DFT results

Formula  Symmetry  System  measured  Functional  Remark  Result
SnGe15  P3m1  As substituting for Ge (site 5 of 15), 1 in 45  -  r²SCAN+D3(BJ)  doubtful: it includes the strain energy of another functional's geometry  energy of substitution 0.57 eV
Pt2SSe3  Pm  sheet, 1 layer  -  DFT-PBE  doubtful  electron affinity 4.57 eV
ordered MoTe1.5S0.5  #8  sheet, 1-layer  -  r²SCAN+rVV10  doubtful  electron affinity 3.73 eV
1T-Se2Sn  -  Bi_Sn, 1 of 9 replaced  undoped Se2Sn (1T layered hexagonal (trigonal), P-3m1): band gap = 1.0 eV (optical absorption)  PBE+D3(BJ)  -  computed largest energy gap near the Fermi level 0.345 eV; computed HOMO-LUMO energy gap ΔEHL 0.000 eV
Pt3SSe7Ti  #6  Br_Se (site 6 of 7), Br doping level: 14.3%  -  DFT-PBE  -  D(E) averaged from about 0.4 eV below to about 0.4 eV above EF 0.349 states/eV per atom
Na3Cu2F5  I4/mmm  (110) surface, 4.8 Å film  -  PBE+U+D3(BJ)  -  computed energy band gap 1.45 eV
AsGa(110) surface  -  10.1 Å thick film  surface energy = 0.73 J/m² (single crystal, (110) face, indentation bend fracture)  WC  doubtful: it includes the strain energy of another functional's geometry  E_surf 0.69 J/m²
BN  P-6m2  neutral N vacancy (site 2 of 2), 36-atom cell  undoped BN (P-6m2): optical gap = 6.04 eV (deep-UV cryogenic micro-photoluminescence of the exciton)  HSE06@PBE  -  computed largest energy gap near the Fermi level 3.449 eV; computed HOMO-LUMO energy gap ΔEHL 0.805 eV; net spin magnetisation per cell 0.998 Bohr magnetons; max. atomic spin moment ms 0.043 Bohr magnetons
Cr3Si-type AlMo3  -  Mn_Al, Mn doping level: 25%  -  DFT-PBE  -  D(E) averaged from about 0.4 eV below to about 0.4 eV above EF 0.631 states/eV per atom; spin polarization near the Fermi level 15.77 %; net spin magnetisation per cell 3.185 Bohr magnetons; max. atomic spin moment ms 2.689 Bohr magnetons
hexagonal graphite (C)  -  -  volume = 8.82 Å³/atom (diffraction)  DFT (LDA)  -  volume 8.3 A^3/atom
C3NSc4  #221  V_C×, relative to the pure elements, supercell of 32 atoms  -  DFT-PBE  doubtful: it includes the strain energy of another functional's geometry  defect formation energy -1.67 eV
θ-Al2O3  #12  -  volume = 9.37 Å³/atom (diffraction)  PET-OMAD-S (machine-learned potential)  -  volume 9.4 A^3/atom
ordered Al0.75Ga0.25Sb  #215  -  -  PET-OMat-S (machine-learned potential)  -  transverse acoustic velocity vT in polycrystalline form 2.582 km/s; ΘD (elastic) 274.0 K
AlCuIn  -  (110) film, slab thickness of about 9 Å  -  DFT-PBE  doubtful  D(E) averaged from about 0.2 eV below to about 0.2 eV above EF 0.501 states/eV per atom
C54-Si2Ti(001) surface  -  4.2 Å thick film  Si2Ti (Fddd): work function = 3.95 eV  DFT-r2SCAN  -  work function 3.86 eV
AlN6Sc3Y2  #12  -  -  PET-OMat-S (machine-learned potential)  -  volume 12.2 A^3/atom
ordered ZnSe0.8Te0.2(100) surface  #119  6.1 Å thick film  -  SevenNet-l3i5 (machine-learned potential)  -  E_surf 0.35 J/m²
In2NbO6V  #148  -  -  PET-OMat-S (machine-learned potential)  doubtful: it relaxed to a cell whose proportions differ from the given one's by over 8%  B0 113 GPa
As4In6PSb  #8  -  -  DFT-r2SCAN  -  B0 56 GPa
B6Mo5  #65  vanadium replacing Mo (site 1 of 3), V doping level: 20%  -  DFT-r2SCAN  -  D(E) averaged from about 0.4 eV below to about 0.4 eV above EF 0.391 states/eV per atom
Mg2O8Ti3  #186  V_Mg× (4-fold site), relative to the pure elements, supercell of 26 atoms  -  LAK  doubtful: it includes the strain energy of another functional's geometry  defect formation energy 8.86 eV
ZrGeTe4  Cmc21  (110) surface, 3.8 Å film  -  HSE06@PBE  -  electron affinity 3.41 eV
Al2As2GaP  #8  -  -  DFT-PBE  -  ρ 3.724 g/cm³; mean nearest-neighbour distance 2.420 Å; a 13.27 Å; lattice constant b 4.002 Å; cell parameter along the c axis 5.654 Å; lattice parameter β (conventional cell) 115.2 °
PTe3Zn  #12  sheet, 1-layer  -  optB88-vdW  -  energy of cleavage 0.31 J/m²
B4Sb3P  P-43m  -  -  PET-OMAD-S+D3(BJ) (machine-learned potential)  -  energy of mixing ΔE_mix (reference states: BSb and BP, both in space group F-43m) 72.35 meV per atom
HfN  P63/mmc  (10-10) surface, 5.4 Å film  -  WC  doubtful: it includes the strain energy of another functional's geometry  E_surf 2.26 J/m²
InN(11-20) surface  -  3.5 Å thick film  -  DFT-PBE  doubtful: it includes the strain energy of another functional's geometry  E_surf 1.13 J/m²
ordered Sn0.2Si0.8C  #156  V_Si× (site 3 of 4), calculated in a cell of 30 atoms  -  DFT-PBE  doubtful: the moment doesn't fit the electron count, so bands are partly filled on this k-mesh  net spin magnetisation per cell 1.5 Bohr magnetons; max. atomic spin moment ms 0.191 Bohr magnetons
tetragonal Heusler FeRh2Sb(100) surface  -  4.0 Å thick film  -  DFT-PBE  -  mean nearest-neighbour distance 2.598 Å; geometric slab thickness excluding atomic radii 2.663 Å; shortest interatomic distance d_min 2.565 Å
HfS2Se2Ti  #10  sheet, 1-layer  -  WC  doubtful: the gap is so narrow that the bands may be crossed or inverted  computed energy band gap 0.07 eV
ordered Sc0.75Al0.25N  #221  -  -  DFT-r2SCAN  -  enthalpy of formation -1.88 eV/atom
Al(311) surface  -  3.6 Å thick film  Al (Fm-3m): mean surface energy = 1.08 J/m² (polycrystal)  EAM (force field)  -  E_surf 1.10 J/m²